How well do first-principles methods describe Pt3Ge2 (Pnma)?

Volume: experiment: 15.83 Å³/atom (diffraction) | calculated: r2SCAN 16.11 Å³/atom; LDA 15.57 Å³/atom